Computed values

formula & space group & case & method & calculated smallest direct gap [eV] & measured \\
\hline
Cd2Ta2O7 & Fd-3m & +1.5% biaxial strain in the (110) plane & DFT-PBEsol & 2.256 & - \\
cubic aluminium phosphide & - & (001)-plane biaxial strain: -1.6% & GW (G0W0 from PBE) & 4.079 & unstrained AlP (zincblende, F-43m): smallest direct gap = 3.62 eV (298 K) \\
Sc$_2$SSe$_2$ & P$\bar{6}$m2, hexagonal & - & DFT-PBE & 1.162 & - \\
CuTe$_2$Br & P2$_1$/c, monoclinic & - & HSEsol & 1.403 & optical gap = 1.2 eV (single crystal, 298 K, spectral reflectance) \\
Bi$_2$S$_3$ (bismuth trisulfide) & - & 2D sheet, +2.4% in-plane biaxial strain & HSE06@PBE & 1.981 & - \\
PbCdF4 & P4/mmm & - & GW (G0W0 from LDA) & 5.864 & - \\
SrS (strontium sulphide) & Fm$\bar{3}$m, cubic & at the lattice parameters of SrSe & DFT-r2SCAN & 3.548 & unstrained SrS (NaCl structure, Fm-3m): smallest direct gap = 4.83 eV (2 K, at X) \\
WSSe & P$\bar{6}$m2, hexagonal & - & optB88-vdW & 0.772 & WSSe (alloy, P63/mmc): optical gap = 1.77 eV (1 layer, micro-photoluminescence peak) \\